With r2SCAN, we obtain for ScInN2 (space group R-3m) (at 4 GPa) a static permittivity of 36.3. Calculations on zinc-blende MgO with PBE yield a static permittivity of 6.0. In experiments on MgO (phase not stated), the static permittivity is 9.6 (77 K, microwave, typical value). Calculations on monoclinic ordered Mg₀.₅Zn₀.₅O (space group Cm) with PBEsol yield a static permittivity of 7.5. Calculations on ScGaN2 (space group R-3m) with PBE yield a static permittivity of 53.0. Calculations on rutile-type ZrO₂ (+2.4% biaxial strain in (100), no Poisson relaxation) with PBE yield a static permittivity of 72.3. When ZrO2 (phase not stated) is measured, the static permittivity is 25 (gate dielectric). Calculations on GaP (using the AlP cell parameters) with PBE yield a static permittivity of 13.0. In experiments on unstrained GaP (zincblende, F-43m), the static permittivity is 10.86 (75.7 K, low-frequency capacitance). Calculations on marcasite-type OsP₂ (space group Pnnm) (uniaxial strain ε = +2% along [100]) with r2SCAN (remark: doubtful) yield a static permittivity of 27.9. With PBEsol, we obtain for GaAs (space group P63mc) (on the lattice of GaP) (remark: doubtful) a static permittivity of 12.8. When unstrained GaAs (zincblende, F-43m) is measured, the static permittivity is 12.5 (300 K). Calculations on 4H-SiC (biaxial ε∥ = -0.75%, (0001) plane) with PBE yield a static permittivity of 10.5. As measured, unstrained SiC (4H, P63mc) has a static permittivity of 9.7 (300 K). Calculations on LiScS2 (space group R-3m) (-3% biaxial strain in the (0001) plane, other dimensions held) with PBEsol yield a static permittivity of 17.8. With PBE, we obtain for hexagonal ordered Ge₀.₅Si₀.₅C (space group P6₃mc) (using the TiSiC₂ cell parameters) a static permittivity of 11.2. With LDA, we obtain for rhombohedral ordered LiCl₀.₅I₀.₅ (space group R-3m) (biaxial ε∥ = -2.4%, (10-10) plane) a static permittivity of 14.8. With r2SCAN+D3(BJ), we obtain for AlN (-2.4% biaxial strain in (10-10), no Poisson relaxation) a static permittivity of 7.7. As measured, unstrained AlN (wurtzite, P63mc) has a static permittivity of 8.5 (300 K). With PBE, we obtain for tetragonal LuNaSSe (space group I4₁md) (+1.5% uniaxial deformation along [110], cell otherwise fixed) a static permittivity of 26.6. Calculations on CdZn3S2Se2 (space group R3m) (+1.2% biaxial strain in the (11-20) plane) with r2SCAN yield a static permittivity of 9.5. Calculations on AlSb (space group F-43m) with PBEsol yield a static permittivity of 13.3. Experiment gives it a static permittivity of 12.04. With r2SCAN, we obtain for trigonal ordered Ga₀.₅Al₀.₅N (space group P3m1) (biaxial ε∥ = -2.4%, (11-20) plane) a static permittivity of 8.7. Calculations on hexagonal ordered W₀.₅Mo₀.₅SSe (space group P-6m2) (-4.5% biaxial strain in (0001), no Poisson relaxation) with PBE+D3(BJ) yield a static permittivity of 14.3. With PBE, we obtain for tetragonal ordered ZnS₀.₅Se₀.₅ (space group P-4m2) a static permittivity of 10.1. Calculations on SnGe2Si3N8 (space group C2/m) (+3.6% uniaxial strain along [100], other dimensions held) with PBEsol (remark: doubtful) yield a static permittivity of 17.3. Calculations on trigonal Al₂CS (space group P3m1) with LDA yield a static permittivity of 11.4. Calculations on tetragonal HfO₂ (space group P4₂/nmc) with PBE+D3(BJ) yield a static permittivity of 119.0. Experimentally, HfO2 (phase not stated) has a static permittivity of 25 (298 K). With PBE, we obtain for PbFCl-type BaFCl (biaxial ε∥ = +0.8%, (001) plane) a static permittivity of 10.4. Calculations on w-BN (space group P63mc) (+1.5% uniaxial strain along [0001]) with LDA yield a static permittivity of 6.8. In the lab, unstrained BN (cubic) shows a static permittivity of 7.1 (polycrystal, 298 K, hot-pressed compact of crystallites, infrared reflectivity oscillator analysis).